Volume, by material and method

UBi (Fm-3m)
- calculated, r²SCAN: 34.53 Å³/atom
- calculated, DFT-LDA: 29.6 Å³/atom
- calculated, HSE: 34.61 Å³/atom
- lab: 32.22 Å³/atom (diffraction)

Ba2SmSbO6 (Fm-3m)
- calculated, HSE: 15.46 Å³/atom
- calculated, r²SCAN: 15.55 Å³/atom
- calculated, r2SCAN+rVV10: 15.4 Å³/atom
- lab: 15.37 Å³/atom (diffraction)

matlockite PbFCl
- calculated, SevenNet-l3i5 (machine-learned potential): 21.12 Å³/atom
- calculated, DFT-LDA: 18.98 Å³/atom
- calculated, GGA-PBE: 20.99 Å³/atom
- lab: 20.40 Å³/atom (diffraction)
- lab: 20.31 Å³/atom (diffraction)
- lab: 20.32 Å³/atom (diffraction)

trigonal Te (P3221)
- calculated, DFT-LDA: 31.46 Å³/atom
- calculated, GGA-PBEsol: 32.03 Å³/atom
- calculated, GGA-PBE: 34.9 Å³/atom
- lab: 33.99 Å³/atom (diffraction)
- lab: 33.77 Å³/atom (diffraction)